DFT results

Task: estimate the BLYP result for tetragonal LiBa4Ga5Se12 (space group #114).
Answer: volume 30.7 Å³/atom
Experimentally, LiBa4Ga5Se12 (P-421c) has a volume of 27.35 Å³/atom (93 K, diffraction).

Q: What does DFT (LDA) give for scheelite-type zirconium orthogermanate?
A: The volume is 10.1 Å³/atom.
Experiment gives it a volume of 10.41 Å³/atom (diffraction).

Task: estimate the r2SCANh result for ZrGeTe4 (space group Cmc21).
Answer: volume 31.4 Å³/atom
In the lab, ZrGeTe4 (Cmc21) shows a volume of 29.04 Å³/atom (150 K, diffraction).

Task: estimate the B3LYP result for half-Heusler ZrCoSb.
Answer: volume 19.0 Å³/atom

Task: estimate the PBE0 result for MgZn2-type HfMn2.
Answer: volume 18.2 Å³/atom
In the lab, it shows a volume of 14.79 Å³/atom (diffraction).

Task: estimate the RPBE result for B33 ZrNi (space group #63).
Answer: volume 17.2 Å³/atom
Experiment gives it a volume of 16.65 Å³/atom (diffraction).

Task: estimate the revPBE+D3 result for tetragonal LaCuOS (lanthanum copper oxysulfide) (space group #129).
Answer: volume 16.2 Å³/atom
When it is measured, the volume is 17.00 Å³/atom (diffraction).

Q: What does PBE+D3 give for hexagonal La3CuGeSe7 (space group #173)?
A: The volume is 25.0 Å³/atom.
When it is measured, the volume is 25.46 Å³/atom (diffraction).

Task: estimate the r2SCAN+rVV10 result for BeAlSiO4(OH) (space group P21/c).
Answer: volume 8.6 Å³/atom
Experiment gives BeAlSiO4(OH) (P21/c) a volume of 8.67 Å³/atom (diffraction).

Task: estimate the DFT (PBEsol) result for tetragonal potassium azide.
Answer: volume 16.2 Å³/atom
As measured, it has a volume of 16.62 Å³/atom (diffraction).

Task: estimate the hybrid DFT (HSE06) result for Y5Si3 (space group P63/mcm).
Answer: volume 24.6 Å³/atom

Task: estimate the r2SCAN+rVV10 result for cubic Laves phase ScNi2.
Answer: volume 13.2 Å³/atom
In the lab, it shows a volume of 13.72 Å³/atom (diffraction).

Task: estimate the r2SCAN+D4 result for K4Nb2S11 (space group Pca21).
Answer: volume 25.8 Å³/atom
Measurements on K4Nb2S11 (Pca21) find a volume of 25.87 Å³/atom (293 K, diffraction).

Task: estimate the DFT (PBE) result for orthorhombic BiO(IO3) (bismuthyl iodate) (space group #29).
Answer: volume 15.6 Å³/atom
Measurements on it find a volume of 14.96 Å³/atom (296 K, diffraction).

Task: estimate the LAK result for defect chalcopyrite cadmium indium telluride.
Answer: volume 38.7 Å³/atom
Experimentally, it has a volume of 34.10 Å³/atom (diffraction).

Task: estimate the DFT (r2SCAN) result for melonite (nickel ditelluride).
Answer: volume 23.4 Å³/atom
In experiments on it, the volume is 22.94 Å³/atom (diffraction).

Q: What does HSEsol give for Ba5Nb4O15 (space group P-3m1)?
A: The volume is 13.9 Å³/atom.
Experiment gives it a volume of 14.28 Å³/atom (298 K, diffraction).

Task: estimate the optB88-vdW result for Ti2AlC MAX phase (space group P63/mmc).
Answer: volume 13.9 Å³/atom

Q: What does MACE-MPA-0 (a learned potential that was trained on PBE), at its own relaxed structure and not DFT's give for Cu3Au-type Pd3Pb?
A: The volume is 17.5 Å³/atom.
Measurements on it find a volume of 16.16 Å³/atom (diffraction).

Task: estimate the DFT (r2SCAN) result for kagome metal CsTi3Bi5.
Answer: volume 31.6 Å³/atom

Task: estimate the DFT (r2SCAN) result for D022 TaPd3 (space group I4/mmm).
Answer: volume 15.3 Å³/atom
Experiment gives it a volume of 15.01 Å³/atom (diffraction).

Q: What does vdW-DF2 give for orthorhombic CaMgSi (calcium magnesium silicide) (space group #62)?
A: The volume is 23.5 Å³/atom.
In experiments on it, the volume is 22.93 Å³/atom (296 K, diffraction).

Task: estimate the DFT (PBE) result for rhombohedral Na2Mg(CO3)2 (space group #148).
Answer: volume 10.9 Å³/atom
Experimentally, Na2Mg(CO3)2 (R-3) has a volume of 10.52 Å³/atom (diffraction).

Task: estimate the DFT (r2SCAN) result for C15 YIr2 (space group #227).
Answer: volume 17.9 Å³/atom
Experimentally, it has a volume of 17.58 Å³/atom (diffraction).